DFT results

KPbIrH₆ in P3m1 | PET-OMAD-S (machine-learned potential) (remark: without LO-TO splitting) | highest zone-center phonon 2013 cm⁻¹
BiInF₄ in C2/c, at the lattice parameters of LuInF₄ | r2SCAN meta-GGA (remark: without LO-TO splitting) | highest zone-center phonon 481 cm⁻¹
BiSeBr in P6₃mc | HSE06+D3 (remark: without LO-TO splitting) | highest zone-center phonon 192 cm⁻¹; vs experimental value: BiSeBr (Pnma): highest zone-centre phonon 180 cm⁻¹ (film, Raman)
Hf4RhIn in P4/mmm, +2.4% biaxial strain in the (001) plane, other dimensions held | PET-OMAD-S (machine-learned potential) (remark: without LO-TO splitting) | highest zone-center phonon 152 cm⁻¹
Mo₂ZrN in Cmmm | HSE06 hybrid DFT (remark: without LO-TO splitting) | highest zone-center phonon 578 cm⁻¹
Rh₂Cu₃ in I4/mmm | DFT (PBEsol) (remark: without LO-TO splitting) | highest zone-center phonon 254 cm⁻¹
SrAl2SnSi in I4mm | PET-OMAD-S (machine-learned potential) (remark: doubtful: it relaxed to a cell whose proportions differ from the given one's by over 8%; without LO-TO splitting) | highest zone-center phonon 317 cm⁻¹
ordered Sn₀.₂₅Ge₀.₅Si₀.₂₅O₂ in Immm | SevenNet-l3i5 (machine-learned potential) (remark: without LO-TO splitting) | highest zone-center phonon 840 cm⁻¹